Simulation summary

As measured, AlSb (F-43m) has a volume of 28.86 Å³/atom (diffraction). Calculations on rock-salt aluminum antimonide (space group Fm-3m, cubic) with PET-OMAD-S (machine-learned potential) yield a V/N of 23.0 A^3/atom. Calculations on PtPdGeSi (space group Pm, monoclinic) with DFT (PBEsol) yield a DOS near E_F (about ±0.2 eV) of 0.277 states/eV per atom. Experimentally, unstrained SiC (alpha, wurtzite, P63mc) has a hole mass of 1 m_e (300 K). With RPBE, we obtain for silicon carbide (space group P3m1, trigonal) (+1% [0001] uniaxial strain) a hole eff. mass (directional harmonic avg.) of 0.620 m_e. Calculations on SnSi5C6 (space group P3m1, trigonal) ((0001) biaxial strain, ε = -4.5%) with PET-OMat-S (machine-learned potential) yield a V/N of 10.5 A^3/atom. Calculations on WCrSe4 (space group P-6m2) with rev-vdW-DF2 yield an effective mass of electrons of 1.42 m_e. With DFT (PBE), we obtain for CoNiO2 (space group P2/m, monoclinic) ((010) biaxial strain, ε = -1%) a mean in-plane stress (negative in compression) of -2.782 GPa. With SevenNet-l3i5 (machine-learned potential), we obtain for NaScTi2O6 (space group P4/mmm, tetragonal) a lowest zone-center optical phonon frequency (negative if imaginary) of -274.3 cm^-1. Experimentally, FeRh (Pm-3m) has a Young's modulus of 170 GPa (measured Young's modulus). With DFT (PBE), we obtain for B2 FeRh (space group Pm-3m) a DOS near E_F (about ±0.2 eV) of 0.980 states/eV per atom, a mean carrier speed at the Fermi energy of 3.002 10⁵ m/s, a spin polarization ratio near the Fermi energy of -80.13 %, an arithmetic mean of the Voigt and Reuss shear moduli of 78.62 GPa, an isotropic Young's modulus in the Voigt–Reuss–Hill (VRH) scheme of 208.0 GPa and a C11 of 259.4 GPa. With PET-MAD-S 1.6 (machine-learned potential), we obtain for half-Heusler MgCuSb ((001)-plane biaxial strain: +1.5%, cell clamped out of plane) a strain energy of 3.999 meV per atom and a mean in-plane stress (negative in compression) of 2.097 GPa. Calculations on FePtNi6 (space group P4/mmm, tetragonal) (+3% [110] uniaxial strain) with MACE-MPA-0 (machine-learned potential) yield a strain energy of 7.474 meV per atom and a σ_uniaxial (tensile > 0) of 6.416 GPa. Calculations on Fe3Co4PtPd4 (space group Pmm2, orthorhombic) ((010) biaxial strain, ε = -2.25%) with MACE-MPA-0 (machine-learned potential) yield a V/N of 13.1 A^3/atom. With DFT (PBEsol), we obtain for TiTaS4 (space group P-6m2) (at 0.5 GPa) a theoretical E_gap of 0.00 eV.